Computed values

BaSi [Cmcm], (100) surface, 7.4 Å film
functional: r²SCAN+SOC
remark: doubtful: it includes the strain energy of another functional's geometry
surface energy: 0.92 J/m2

1H-CaAlSi [P-6m2, no. 187]
functional: DFT (PBE)
a-axis lattice constant: 4.211 Å
length of lattice vector c: 4.386 Å
crystallographic density D_x: 2.345 g/cc
⟨d_NN⟩: 2.712 Å
separation of the closest pair of atoms: 2.431 Å
expt.: a = 4.196, c = 4.414 Å (hexagonal 1H, flat AlSi planes, single crystal, synchrotron x-ray and neutron diffraction)

ordered Ga0.5Al0.5P(11-20) surface [R3m, no. 160], 3.9 Å thick
functional: DFT (PBEsol)
surface energy: 0.76 J/m2

Cu5Al [C2/m, no. 12]
functional: DFT (PBE)
D(E) averaged from about 0.2 eV below to about 0.2 eV above E_F: 0.292 states/eV per atom

ZrW2 [I41/amd], neutral W vacancy, under -2.4% of biaxial strain in the (001) plane, 24-atom cell
functional: DFT (PBE)
mean outward NN displacement Δr around the defect: -0.079 Å
maximum atomic displacement in the host lattice: 0.104 Å

BaNi2PAs [I4mm, no. 107]
functional: DFT (PBEsol)
elastic tensor component C33: 93.33 GPa
elastic tensor component C44: 46.01 GPa

FeB-type TiSi(001) surface [Pnma, no. 62], 12.5 Å thick
functional: DFT (PBE)
surface energy: 2.43 J/m2

PbTe(010) surface [P63/mmc, no. 194], 15.5 Å thick
functional: optB86b-vdW
IP: 4.85 eV
expt.: PbTe (Fm-3m): ionisation energy = 5 eV (photoemission threshold)

In3GaSe4 [P3m1], neutral In vacancy (site 2 of 3), 32-atom cell
functional: rev-vdW-DF2
remark: doubtful
total magnetization of the cell: 0.333 μ_B
largest single-site spin moment (m_max): 0.060 μ_B

Fe4Ni(110) surface [I4/m, no. 87], 4.4 Å thick
functional: r2SCAN meta-GGA
theoretical band gap E_g: 0.00 eV

InBNP(11-20) surface [R3m, no. 160], 10.2 Å thick
functional: DFT (PBE)
theoretical direct gap E_g,dir: 0.277 eV

HfTaN2 [P-6m2], (11-20) surface, 7.6 Å film
functional: DFT (PBE)
D(E) averaged from about 0.2 eV below to about 0.2 eV above E_F: 0.539 states/eV per atom